First-principles data

DFT-PBEsol run on tetragonal Ti₂RuAl₅ (P4/mmm), cell parameters taken from W₂RuAl₅ finished: DOS near EF (about ±0.2 eV) = 0.820 states/eV per atom
DFT-PBE run on face-centered tetragonal In finished: DOS near EF (about ±0.2 eV) = 0.459 states/eV per atom, average vF = 14.38 10⁵ m/s, Hill-averaged shear modulus GH = 3.50 GPa, modulus of elasticity (Hill average) = 10.17 GPa, c11 = 41.45 GPa, c12 = 30.44 GPa [expt.: shear modulus 3.8 GPa (tetragonal), Young's modulus 11 GPa (face-centered tetragonal, 298 K), C11 44.5 GPa (single crystal, 293 K), C12 39.4 GPa (tetragonal, single crystal, 300 K, adiabatic)]
DFT-PBE run on orthorhombic TaTiGe₂Si₂ (F222), cell parameters taken from HfTiGe₂Si₂ finished: DOS near EF (about ±0.2 eV) = 0.342 states/eV per atom
DFT-PBEsol run on Heusler ScNi₂Ga finished: DOS near EF (about ±0.2 eV) = 0.597 states/eV per atom, average vF = 4.762 10⁵ m/s, Hill-averaged shear modulus GH = 54.37 GPa, modulus of elasticity (Hill average) = 145.3 GPa, c11 = 193.1 GPa, c12 = 125.2 GPa
DFT-r2SCAN run on rhombohedral Li₅Zn₂ (R3̄m) finished: DOS near EF (about ±0.2 eV) = 0.410 states/eV per atom
DFT-PBEsol run on tetragonal ordered In₀.₅Ga₀.₅Sb (P4/mmm) finished: DOS near EF (about ±0.2 eV) = 0.592 states/eV per atom
DFT-PBE run on B1 NbC finished: DOS near EF (about ±0.2 eV) = 0.370 states/eV per atom, average vF = 8.059 10⁵ m/s, direction-averaged Drude plasma frequency = 7.425 eV, orientationally averaged ρλ figure of merit = 7.214 10⁻¹⁶ Ω m²
DFT (LDA) run on rock-salt TiN (Fm3̄m) finished: DOS near EF (about ±0.2 eV) = 0.393 states/eV per atom, average vF = 7.457 10⁵ m/s, Hill-averaged shear modulus GH = 212.2 GPa, modulus of elasticity (Hill average) = 522.0 GPa, c11 = 694.0 GPa, c12 = 135.7 GPa [expt.: shear modulus 192 GPa (cubic), Young's modulus 440 GPa, C11 625 GPa (cubic), C12 165 GPa (cubic)]
DFT-PBEsol run on hexagonal Li₂CGe (P6₃/mmc) (remark: doubtful) finished: DOS near EF (about ±0.2 eV) = 0.376 states/eV per atom
DFT-PBEsol run on hexagonal ordered Hf₀.₅Zr₀.₅N (P6̄m2) finished: DOS near EF (about ±0.2 eV) = 0.259 states/eV per atom, Hill-averaged shear modulus GH = 162.6 GPa, modulus of elasticity (Hill average) = 406.7 GPa, c11 = 523.8 GPa, c12 = 151.1 GPa, c13 = 134.3 GPa
DFT-PBEsol run on tetragonal YNi₂B₂C (I4/mmm), (001)-plane biaxial strain: -1% finished: DOS near EF (about ±0.2 eV) = 0.487 states/eV per atom, direction-averaged Drude plasma frequency = 4.656 eV, Drude plasma frequency for light polarized in the basal plane = 4.751 eV, c-axis Drude plasma frequency = 4.459 eV, orientationally averaged ρλ figure of merit = 9.829 10⁻¹⁶ Ω m², basal-plane ρλ = 9.588 10⁻¹⁶ Ω m² [expt.: unstrained YNi2B2C (I4/mmm): plasma energy 4.25 eV (by reflectance and electron energy loss), plasma energy 4.25 eV (reflectance and EELS)]
DFT-PBEsol run on V (Im-3m) finished: DOS near EF (about ±0.2 eV) = 1.708 states/eV per atom, average vF = 4.102 10⁵ m/s, direction-averaged Drude plasma frequency = 8.433 eV, orientationally averaged ρλ figure of merit = 3.367 10⁻¹⁶ Ω m² [expt.: plasma energy 4.92 eV (from infrared Drude fit, optical)]
rev-vdW-DF2 run on rhombohedral VB₂ (R3̄m) finished: DOS near EF (about ±0.2 eV) = 0.202 states/eV per atom
DFT-PBE run on NaCl-type LaP (remark: doubtful) finished: DOS near EF (about ±0.2 eV) = 0.096 states/eV per atom
DFT-PBEsol run on tetragonal TiMoC (I4̄m2), cell parameters taken from VMoC finished: DOS near EF (about ±0.2 eV) = 0.576 states/eV per atom, direction-averaged Drude plasma frequency = 3.425 eV, Drude plasma frequency for light polarized in the basal plane = 3.667 eV, c-axis Drude plasma frequency = 2.879 eV, orientationally averaged ρλ figure of merit = 13.36 10⁻¹⁶ Ω m², basal-plane ρλ = 12.50 10⁻¹⁶ Ω m²
RPBE run on tetragonal RuRhAl₂ (P4/mmm) finished: DOS near EF (about ±0.2 eV) = 0.409 states/eV per atom, average vF = 5.562 10⁵ m/s
PBEsol+D3(BJ) run on rhombohedral Li₃In₂ (R3̄m) finished: DOS near EF (about ±0.2 eV) = 0.204 states/eV per atom
WC run on B2 RhAl (Pm3̄m), ε = -1.5% along [111], all other strain components zero finished: DOS near EF (about ±0.2 eV) = 0.260 states/eV per atom, average vF = 5.283 10⁵ m/s, energy difference ΔE with respect to the unstrained lattice = 3.304 meV atom⁻¹, uniaxial stress (tension positive) = -5.749 GPa
DFT-PBE run on tetragonal ScAg₂ (I4/mmm), cell parameters taken from ScCu₂ finished: DOS near EF (about ±0.2 eV) = 0.331 states/eV per atom, average vF = 5.655 10⁵ m/s
DFT-PBEsol run on tetragonal YAlGe (I4₁md) (remark: doubtful) finished: DOS near EF (about ±0.2 eV) = 0.131 states/eV per atom
DFT-PBEsol run on Nb2ZrTiN4 (P4mm), on the lattice of Hf2ZrTiN4 finished: DOS near EF (about ±0.2 eV) = 0.446 states/eV per atom
PW91 run on CaCu5 (P6/mmm) finished: DOS near EF (about ±0.2 eV) = 0.427 states/eV per atom
DFT-PBE run on trigonal Nb₄Al₂CN (P3̄m1) finished: DOS near EF (about ±0.2 eV) = 0.412 states/eV per atom
DFT-PBE run on B2 YRh (Pm-3m) finished: DOS near EF (about ±0.2 eV) = 0.552 states/eV per atom, average vF = 4.814 10⁵ m/s